Ba2FeO3 (Immm) was studied in DFT (r2SCAN) (remark: doubtful), where its bulk modulus B equals 88 GPa.
Within TPSS, W6Ge2P (P-62m) is found to have a density of states within about 0.2 eV of the Fermi energy of 0.788 states/eV per atom.
Cs2SeI4 (I4/mmm) (+3% biaxial strain in (001), no Poisson relaxation) was studied in DFT-PBEsol, where its strain energy equals 4.119 meV/atom and its average in-plane stress (σxx + σyy)/2 (tensile > 0) equals 0.405 GPa.
Within DFT-PBEsol, YPt3B2 (P6/mmm) is found to have a c33 of 339.0 GPa, a c44 of 97.03 GPa, a Drude plasma energy ħω_p averaged over directions of 6.206 eV, a basal-plane Drude plasma energy ħω_p of 4.629 eV, a free-carrier plasma energy in the c direction of 8.526 eV and a direction-averaged ρλ of 8.967 10⁻¹⁶ Ω m².
NaMg2AlS4 (I-42m) (+1.2% biaxial strain parallel to (100)) was studied in DFT-PBEsol, where its strain energy equals 1.193 meV/atom and its average in-plane stress (σxx + σyy)/2 (tensile > 0) equals 0.700 GPa.
Within DFT-PBEsol, alpha-quartz GeO2 (P3121) is found to have a lowest optical-branch frequency at the BZ center (negative for an imaginary mode) of 114.3 1/cm, an ε∞ (isotropic average) of 3.207, an orientationally averaged refractive index in the long-wavelength limit of 1.791 and a birefringence (ne − no) of 0.033. When it is measured, the refractive index is 1.735 (quartz) and the size of the birefringence is 0.04 (hexagonal). When GeO2 (P42/mnm) is measured, the electronic permittivity is 4.1 (in the basal plane).
TaRh2Al (I4/mmm) was studied in DFT-PBEsol, where its bulk modulus B equals 240 GPa.
HgZn2CdSSe3 (Cm) was studied in DFT (r2SCAN), where its directionally averaged hole effective mass (harmonic mean) equals 0.218 m_e, its maximum zone-centre phonon frequency ω_max of the modelled cell equals 270.0 1/cm and its ΔH_mix relative to HgZn3SSe3 (Cm) and HgCd3SSe3 (Cm) equals 7.111 meV/atom.
Within DFT (LDA), stannite Cu2ZnSiTe4 (I-42m) (at 3 GPa) is found to have a V/N of 24.0 A^3/atom.
Ru2CdAl3 (Cmmm) was studied in DFT (r2SCAN), where its V/N equals 14.5 A^3/atom.
ZrNi4Sn (F-43m) (at the lattice parameters of ZrNi4Zn) was studied in HSE12+SOC, where its theoretical bandgap energy equals 0.00 eV.
Mn2Hg2STe3 (R3m) was studied in DFT-PBEsol, where its crystal density equals 6.430 g cm⁻³, its mean nearest-neighbour distance equals 2.593 Å, its length of lattice vector a equals 4.415 Å, its c-axis length equals 42.49 Å and its average distance from the Mn site to its 4 nearest neighbors equals 2.643 Å.
LaGdGa2Al6 (Amm2) was studied in hybrid DFT (HSE06), where its density of states within about 0.4 eV of the Fermi energy equals 0.404 states/eV per atom, its DOS spin polarization near EF equals 0.57 %, its shear modulus (VRH average) equals 25.21 GPa, its isotropic Young's modulus in the Voigt–Reuss–Hill (VRH) scheme equals 68.16 GPa, its maximum zone-centre phonon frequency ω_max of the modelled cell equals 371.7 1/cm and its largest atomic spin magnetic moment equals 7.209 μ_B.
Within DFT-PBEsol, MgCdHgSe3 (P3m1) is found to have a crystal density of 5.720 g cm⁻³, a mean nearest-neighbour distance of 2.610 Å, a length of lattice vector a of 4.295 Å, a c-axis length of 10.43 Å and an average distance from the Se site to its 4 nearest neighbors of 2.624 Å.
Within hybrid DFT (HSE06), Mg2Cd5STe6 (R3m) (-1.2% biaxial strain parallel to (0001)) is found to have a relative change in the (0001) interplanar spacing of 0.950 %.
Within hybrid DFT (HSE06), PbZn3TeSe3 (Pm) is found to have a heat of formation of -0.63 eV atom⁻¹.
Within DFT-PBEsol, YZr2Pt3 (P4/mmm) is found to have a V/N of 19.2 A^3/atom.
Within vdW-DF-C09, Sr2Au (Pnnm) (remark: without LO-TO splitting) is found to have a highest Γ-point phonon frequency of 148 1/cm.
Within HSE12s, CaIn2Se4 (I422) is found to have a theoretical bandgap energy of 2.43 eV.
Within DFT (r2SCAN), Ga3Al4As7 (R3m) is found to have a conduction-band effective mass of 0.10 m_e.
Within PBEsol+DMFT, NbIn2 (P4/mmm) is found to have a largest lasting magnetic moment of any d shell in the paramagnetic regime of 0.088 μ_B, a largest instantaneous d-electron local moment of 1.717 μ_B and a QP mass enhancement of 1.090.
Ga2Te5 (I4/m) (sheared by +2.4% between the [001] and [110] axes) was studied in DFT (r2SCAN), where its theoretical min. direct gap equals 1.363 eV. As measured, Ga2Te5 (I4/m) has a smallest direct gap of 1.36 eV (film, optical absorption corrected for scattering).
Mg2Cd4SeTe5 (P3m1) was studied in hybrid DFT (HSE06), where its heat of formation equals -0.77 eV atom⁻¹.
Hf3NbAl2 (P-3m1) was studied in DFT (r2SCAN), where its phonon-limited basal-plane resistivity at 300 K equals 116.1 μΩ cm, its phonon-limited resistivity along the c axis at 300 K equals 74.59 μΩ cm, its electron-phonon coupling strength λ equals 0.869 and its electronic mean free path ℓ at 300 K equals 2.210 nm.